Simulation summary

formula & space group & system & functional & remark & result & measured \\
\hline
Al$_2$Ga$_2$NAs$_3$ & C2 & - & DFT-r2SCAN & doubtful: it includes the strain energy of another functional's geometry & ΔH$_{mix}$ relative to Ga$_4$NAs$_3$ (I-42m) and Al$_4$NAs$_3$ (I-42m) -2.301 meV atom⁻¹ & - \\
Ag$_5$NiSn$_2$ & Pmm2 & - & DFT-r2SCAN & - & average DOS within approximately ±0.4 eV of the Fermi level 0.336 states/eV per atom & - \\
antifluorite Li2S & Fm-3m & - & DFT-PBE & - & formation enthalpy -1.35 eV/atom & formation enthalpy = -441.4 kJ/mol (298 K) \\
Ga3AlN3P & P3m1 & - & PET-OMat-S (machine-learned potential) & - & Hill-averaged shear modulus G$_H$ 73.04 GPa; VRH-averaged elastic modulus E 184.0 GPa; elastic tensor component C$_{11}$ 217.8 GPa; elastic tensor component C$_{12}$ 77.67 GPa; elastic tensor component C$_{13}$ 68.40 GPa; elastic tensor component C$_{33}$ 290.1 GPa & - \\
Sc$_2$InGaO$_6$(10-10) & P-3m1 & film thickness 11.7 Å & DFT-HSE06 & - & electron affinity χ 2.93 eV & - \\
Nb$_4$As$_3$P & Cm & antimony replacing phosphorus, site fraction 1/6 & DFT-PBEsol & - & average DOS within approximately ±0.4 eV of the Fermi level 0.268 states/eV per atom & - \\
Ca4Te3Se & Pm-3m & Y substituting for Ca (next to 2 Se and 4 Te), 1 in 16 & DFT-PBEsol & doubtful & total spin moment per cell 0.206 Bohr magnetons; maximum atom-resolved spin moment 0.023 Bohr magnetons & - \\
Sn$_2$TiSiO$_8$ & Pm & - & DFT-PBE & - & D$_{calc}$ 5.572 g/cc; average nearest-neighbor distance 1.930 Å; a 4.612 Å; unit-cell edge length b 3.050 Å; cell length c 9.352 Å; angle β between the conventional lattice vectors a and c 90.87 degrees & - \\
RuO2 & P42/mnm & (100) surface, 4.5 Å film & DFT-PBEsol & - & WF 5.42 eV & RuO2 (tetragonal, P42/mnm): work function = 5.2 eV \\
silver cobaltite(11-20) & R-3m & film thickness 8.5 Å & DFT-r2SCAN & - & ionization potential 4.77 eV & - \\
Ag$_2$MgC$_2$O$_6$ & P-1 & - & DFT-PBE & - & electron effective mass m* 0.62 m₀ & - \\
Sn2Si3C2Ge3 & P1 & neutral Si vacancy (site 3 of 3), 30-atom cell, from the pure elements & DFT-r2SCAN & doubtful: it includes the strain energy of another functional's geometry & defect formation energy -0.15 eV & - \\